Computed values

* monoclinic ordered Sn0.5Si0.5O2 [C2]: MACE-MPA-0 (machine-learned potential) volume per atom 18.6 A^3/atom
* orthorhombic V3NbO8 [C222]: SevenNet-l3i5 (machine-learned potential) volume per atom 12.2 A^3/atom
* LiMg7 [Im-3m]: PBE volume per atom 22.3 A^3/atom
* Sn4S5Se3 [R3m]: LDA volume per atom 23.7 A^3/atom
* L12 Au3Pt: PBE volume per atom 17.6 A^3/atom
* KO3Br [R3m]: r2SCAN volume per atom 16.9 A^3/atom [experimental value: volume = 16.95 Å³/atom (diffraction)]
* CdHgSTe [Cm]: PBE volume per atom 31.7 A^3/atom
* Hg2TeSe [P-4m2]: PBEsol volume per atom 31.8 A^3/atom
* Al2PSb [Cm]: PBE volume per atom 25.1 A^3/atom
* trigonal ordered ZnS0.75Se0.25 [P3m1]: PET-OMat-S+D3(BJ) (machine-learned potential) volume per atom 20.3 A^3/atom
* hexagonal AuCoTh [P6_3/mmc]: PBEsol volume per atom 20.4 A^3/atom
* In4Ga2NSb5 [P3m1]: PET-OMat-S (machine-learned potential) volume per atom 30.9 A^3/atom
* monoclinic ordered KPt2Se1.5S1.5 [Cm]: PBE volume per atom 25.3 A^3/atom
* tetragonal InYN2 [P4/mmm]: SevenNet-0 (machine-learned potential) volume per atom 14.0 A^3/atom
* MgIn [Amm2]: PBE volume per atom 24.4 A^3/atom [experimental value: MgIn (P4/mmm): volume = 23.03 Å³/atom (diffraction)]
* orthorhombic NiRuGeSi [Pmn2_1]: SevenNet-l3i5 (machine-learned potential) volume per atom 13.7 A^3/atom